DFT results

crystal	symmetry	case	method	calculated band gap [eV]	measured
MgGeN2 (magnesium germanium nitride)	P3m1	(11-20) surface, 4.8 Å film	HSE06@PBE	2.0	MgGeN2 (Pna21): band gap = 4.28 eV (film, optical transmittance)
zincblende zinc sulfide	F-43m	(1 1 0) surface, 9.5 Å film	PBEsol	2.4	ZnS (sphalerite, F-43m): band gap = 3.8 eV (p-type)